Compound, Symmetry, Case, lab value, Functional, Remark, Result
ordered Cd0.25Hg0.5Zn0.25S, "P3m1, trigonal", "gallium on the cadmium site, 1 in 4", -, PET-MAD-S 1.6+D3(BJ) (machine-learned potential), -, substitution energy -0.06 eV
Rb2CuCl2Br2, "Cmce, orthorhombic", -, "optical gap 1.88 eV (powder, called the band gap by the source)", DFT-HSE06, -, calculated band gap 2.37 eV
(11-20)-oriented RaSr2S3 surface, "P-3m1, trigonal", 8.7 Å film, -, r2SCAN+SOC, doubtful: it includes the strain energy of another functional's geometry, surface energy 0.77 J/m2
Cu2Al3, "P-3m1, trigonal", "niobium on the copper site, 1 in 18", -, DFT-r2SCAN, -, lattice constant a 4.143 Å; lattice constant c 5.023 Å; mean distance from the doped site to its 11 nearest neighbours 2.658 Å; change in volume per atom 2.646 %
Cu3In, "I4/mmm, tetragonal", -, -, MACE-MPA-0 (machine-learned potential), -, volume 14.4 Å³/atom
ordered Cd0.25Zn0.75S0.25Te0.75, "Pmm2, orthorhombic", -, -, DFT-HSE06, -, calculated widest gap near the Fermi level 1.450 eV; calculated gap between filled and empty levels 1.450 eV
YPt2Ga, -, "(10-10)-oriented film, about 11 Å thick (on the ordered crystal's own axes), with Ni for the outermost Pt", -, DFT-r2SCAN, -, calculated band gap 0.00 eV
(100)-oriented Au4Si surface, "C222_1, orthorhombic", 11.7 Å film, -, DFT-PBEsol, -, work function 4.95 eV
Sc6FeSe2, P-62m, "(10-10) surface, 6.3 Å film", -, DFT-HSE06, -, density of states within about 0.2 eV of the Fermi level 0.732 states/eV per atom
ScPd2Zn3, P6/mmm, "Pt substituting for Pd, 16.7% Pt", -, DFT-HSE06, -, density of states within about 0.4 eV of the Fermi level 0.459 states/eV per atom
Pd13B2, "P-1, triclinic", "gallium on the boron site, 1 in 4", -, OFR2, -, density of states within about 0.4 eV of the Fermi level 1.080 states/eV per atom
(11-20)-oriented FrScSe2 surface, "P6_3/mmc, hexagonal", 4.0 Å film, -, DFT-HSE06, -, ionization energy 5.26 eV